r2SCAN predicts that CaTiNbIr2 (space group I-4m2) has a mean atomic volume of 20.0 Å3/atom.

PBEsol gives Rh2NiCu4 (space group I4/mmm) a mean atomic volume of 13.3 Å3/atom.

HSE06 gives La2W4SiGe3C2 (space group I4mm) a mean atomic volume of 16.7 Å3/atom.

r2SCAN predicts that BaCaF2 (space group R-3m) (uniaxial [11-20] strain of +1.6%) has a mean atomic volume of 26.5 Å3/atom.

PBEsol gives Hg3MgSe2Te2 (space group R3m) a mean atomic volume of 31.0 Å3/atom.

PET-OMAD-S (machine-learned potential) gives Rb2MgZnSTe2 (space group Cm) a mean atomic volume of 31.8 Å3/atom.

PBEsol predicts that NaCl-type SrO (at 8 GPa) has a mean atomic volume of 15.7 Å3/atom. Experiment gives SrO (Fm-3m) at ambient pressure a volume of 17.19 Å³/atom (298 K, diffraction).

PBEsol predicts that BaSrCuO2Se (space group I4/mmm) has a mean atomic volume of 18.5 Å3/atom.

LDA gives CoNi4Al5 (space group P4/mmm) a mean atomic volume of 11.3 Å3/atom.

Stillinger-Weber (force field) predicts that CdZn3Te4 (space group P-4m2) has a mean atomic volume of 29.7 Å3/atom.

PBEsol predicts that Cu5AuGa2 (space group I4/mmm) has a mean atomic volume of 12.9 Å3/atom.

r2SCAN gives Cs2LiAlCl6 (space group Fm-3m) a mean atomic volume of 25.6 Å3/atom.

HSEsol predicts that LaScPt2Zn (space group I-4m2) (ε_biax = -3% in the (001) plane) has a mean atomic volume of 19.7 Å3/atom.

PET-OMAD-S (machine-learned potential) predicts that AuSn2Sb (space group R3m) has a mean atomic volume of 25.7 Å3/atom.

r2SCAN predicts that Ta2Ti (space group I4/mmm) has a mean atomic volume of 17.8 Å3/atom.

r2SCAN predicts that CdTl4P4S (space group R3m) (at 0.5 GPa) has a mean atomic volume of 27.0 Å3/atom.